r2SCAN meta-GGA gives Y2Pt3Cu in P63/mmc a bulk modulus of 156 GPa.
r2SCAN meta-GGA gives orthorhombic AlSbTeZn in Pmc2_1 a shear modulus of 29 GPa and a Young's modulus of 72 GPa.
DD-r²SCANH with spin-orbit coupling predicts that orthorhombic CaGe6N8 in Imm2 has an excess of the least direct gap over the band gap by DD-r2SCANH of 0.34 eV.
r2SCAN meta-GGA predicts that tetragonal AgInS4Sn in P4_122 (temperature: 300, grain: 20) has a lattice thermal conductivity in its best direction at 300 K by the Boltzmann equation in r2SCAN of 2.24 W/(m K), a mean lattice thermal conductivity with one isotope of each element at 300 K by the Boltzmann equation in r2SCAN of 2.09 W/(m K), a share of the heat-carrying phonons' scattering that is by four-phonon collisions at 300 K by the Boltzmann equation in r2SCAN of 9.0 %, a free path beyond which half of the heat is carried at 300 K by the Boltzmann equation in r2SCAN of 70.6 nm, a lattice thermal conductivity along a at 300 K by the Boltzmann equation in r2SCAN of 2.01 W/(m K) and a lattice thermal conductivity along b at 300 K by the Boltzmann equation in r2SCAN of 2.01 W/(m K).
HSE06 hybrid DFT gives rhombohedral Mg2SeTe in R3m a calculated least direct gap of 2.63 eV and a calculated band gap with spin-orbit coupling of 2.34 eV.
Boltzmann equation in r²SCAN, with Zn's mass set to 24.3 gives tetragonal SSeZn2 in P-4m2 (temperature: 300, mass of: Zn, mass: 24.3) a mean lattice thermal conductivity at 300 K by the Boltzmann equation in r2SCAN, with one element's mass changed of 24.15 W/(m K), a lattice thermal conductivity in its best direction at 300 K by the Boltzmann equation in r2SCAN, with one element's mass changed of 25.51 W/(m K), a lattice thermal conductivity in its worst direction at 300 K by the Boltzmann equation in r2SCAN, with one element's mass changed of 21.42 W/(m K), a ratio of the best direction's lattice thermal conductivity to the worst's at 300 K by the Boltzmann equation in r2SCAN, with one element's mass changed of 1.19, a mean lattice thermal conductivity with one isotope of each element at 300 K by the Boltzmann equation in r2SCAN, with one element's mass changed of 25.68 W/(m K) and a mean width of the phonons, as a share of their frequency, at 300 K by the Boltzmann equation in r2SCAN, with one element's mass changed of 0.76 %.
r²SCAN+rVV10 predicts that tetragonal HSbSr2 in P4/nmm has a shear modulus of 30 GPa and a Young's modulus of 71 GPa.
r2SCAN meta-GGA predicts that HgCd2S3 in Cmc21 has a shear modulus of 16 GPa and a Young's modulus of 44 GPa.
r2SCAN meta-GGA predicts that trigonal NRe2 in P-31m has a shear modulus of 173 GPa and a Young's modulus of 446 GPa.
r2SCAN meta-GGA gives orthorhombic PdSiTi in Pnma an energy of formation of -0.87 eV per atom.
r2SCAN meta-GGA predicts that monoclinic Ni3ScSi2 in C2/m (remark: the magnetic order is undecided) has a net moment of 0.04 μB per atom.
r2SCAN meta-GGA predicts that rhombohedral C3NTi4 in R-3m has a ratio of the second-greatest to the greatest of the three principal plasma energies of 1, a share of sunlight that a flat surface absorbs of 52 %, a transmittance of daylight through a film 10 nm thick of 30 %, a plasmonic quality −ε1/ε2 at 800 nm of 0.00, a reflectance at 800 nm of 35 % and a contrast of the reflectance between polarisations at 800 nm of 4 points.
r2SCAN meta-GGA gives hexagonal O2SY2 in P-3m1 a calculated band gap of 3.42 eV. As measured, it has a band gap of 4.6 eV.
r2SCAN meta-GGA predicts that tetragonal Mg3O8Ta2 in I4_1/a has an energy of formation of -3.05 eV per atom.
Boltzmann equation in r²SCAN gives orthorhombic GaNOZn in Pmc2_1 a share of the lattice thermal conductivity that is tunnelling between modes at 300 K by the Boltzmann equation in r2SCAN of 0.00 %, a ratio of the best direction's lattice thermal conductivity to the worst's at 300 K by the Boltzmann equation in r2SCAN of 1.34, a lattice thermal conductivity in its worst direction at 300 K by the Boltzmann equation in r2SCAN of 32.28 W/(m K), a mean width of the phonons, as a share of their frequency, at 300 K by the Boltzmann equation in r2SCAN of 0.90 % and a mean lattice thermal conductivity in r2SCAN at 300 K of 38.2 W/(m K).
r²SCAN+rVV10 gives InS in P63/mmc an energy of formation of -0.69 eV per atom. As measured, InS (Pnnm) has a formation enthalpy of -138.1 kJ/mol (298.15 K).
r2SCAN meta-GGA predicts that the (110) surface of Fe8Zn in I4/mmm has a surface energy of 2.23 J/m².
r2SCAN meta-GGA gives a (10-12)-oriented hexagonal AuGeSc surface in P6_3mc a surface energy of 1.26 J/m².
r2SCAN meta-GGA gives orthorhombic CdNi2Sc6 in Immm a volume of 20.3 Å³ per atom.
HSE06 hybrid DFT gives orthorhombic K2S5Th2 in Cmce a calculated least direct gap of 2.00 eV.
r2SCAN meta-GGA predicts that orthorhombic InSn3Y2 in Amm2 has a shear modulus of 37 GPa and a Young's modulus of 93 GPa.
HSEsol gives tetragonal S4SeZn5 in I-4 a calculated least direct gap of 3.08 eV, a calculated band gap with spin-orbit coupling of 3.02 eV, a density of 4.47 g/cm³ and an energy above competing phases of 4 meV/atom.
r2SCAN meta-GGA gives a (012)-oriented orthorhombic Hf2Sn surface in Pnma a surface energy of 1.65 J/m².
r2SCAN meta-GGA gives tetragonal Co4Mn3Sn in I4/mmm a largest atomic moment of 3.38 μB, a magnetisation of 1.55 T, a size of the spin polarisation at Fermi level of 83 % and a lead of parallel spins over the best other order of 42 meV per magnetic atom.